Calculated properties

crystal & symmetry & case & method & result & measured \\
\hline
Cu$_{2}$K$_{2}$SSe & Amm2 & - & MACE-MPA-0+D3(BJ) (machine-learned potential) & lowest zone-center optical phonon frequency (negative if imaginary) 25.03 1/cm & - \\
CHf$_{3}$N$_{3}$Zr & Pm$\bar{3}$m & +1.6% biaxial strain in the (110) plane, other dimensions held & r²SCAN & lowest zone-center optical phonon frequency (negative if imaginary) 141.6 1/cm & - \\
CrIrS & Cmcm & - & rVV10 & lowest zone-center optical phonon frequency (negative if imaginary) 113.9 1/cm & - \\
2H-SnS2 & P-3m1 & -1% uniaxial strain along [1-100] & rev-vdW-DF2 & lowest zone-center optical phonon frequency (negative if imaginary) 194.8 1/cm; κ$_{l}$,avg (300 K) 9.827 W/mK; lattice thermal conductivity perpendicular to the c axis at room temperature 13.43 W/mK; c-axis lattice thermal conductivity at room temperature 2.621 W/mK; mean κ$_{lat}$ of the monoisotopic crystal at room temperature 10.02 W/mK & SnS2 (P-3m1): thermal conductivity 3.45 W/(m K) (nanostructure, 16 nm, in the basal plane, 295 K, microfabricated thermoelectric measurement platform) \\
IrB (iridium monoboride) & P6$_{3}$/mmc & - & WC & lowest zone-center optical phonon frequency (negative if imaginary) 160.5 1/cm & - \\
Cd5S2Te3 & I-4m2 & - & GGA-PBEsol & lowest zone-center optical phonon frequency (negative if imaginary) 28.73 1/cm & - \\
AlMgNi$_{2}$ & P4/mmm & +2.25% uniaxial strain along [110], other dimensions held & MACE-MPA-0 (machine-learned potential) & lowest zone-center optical phonon frequency (negative if imaginary) 132.1 1/cm & - \\
IrNi$_{3}$Sc$_{2}$ & R$\bar{3}$m & - & HSE06 & lowest zone-center optical phonon frequency (negative if imaginary) 88.35 1/cm & - \\
Cd5Se3Te2 & Imm2 & +1.6% biaxial strain in the (010) plane, other dimensions held & GGA-PBEsol & lowest zone-center optical phonon frequency (negative if imaginary) 31.22 1/cm & - \\
AuCuIn$_{4}$Sc$_{6}$ & I4/mmm & -3% biaxial strain in the (001) plane & GGA-PBEsol & lowest zone-center optical phonon frequency (negative if imaginary) 43.39 1/cm & - \\
monoclinic Bi$_{2}$AlO$_{4}$F & C2/m & - & GGA-PBEsol & lowest zone-center optical phonon frequency (negative if imaginary) 44.25 1/cm; relative permittivity ε$_{r}$ (electronic contribution, averaged over directions) 4.742; polarization-averaged long-wavelength refractive index 2.178 & - \\
MoPt$_{2}$ & Immm & -2% uniaxial strain along [010] & PET-OMAD-S (machine-learned potential) & lowest zone-center optical phonon frequency (negative if imaginary) 112.3 1/cm & - \\
InIrMgZr & F$\bar{4}$3m & - & r²SCAN & lowest zone-center optical phonon frequency (negative if imaginary) 128.4 1/cm & - \\
BaZnTe2O7 & Ama2 & -2% biaxial strain in the (001) plane & MACE-MPA-0 (machine-learned potential) & lowest zone-center optical phonon frequency (negative if imaginary) 40.37 1/cm & - \\
As$_{3}$Ga$_{5}$N$_{2}$ & R3m & - & GGA-PBEsol & lowest zone-center optical phonon frequency (negative if imaginary) 44.45 1/cm & - \\
Nb$_{2}$ScSi & P4/mmm & on the lattice of ScNb2Al & GGA-PBEsol & lowest zone-center optical phonon frequency (negative if imaginary) 126.1 1/cm & - \\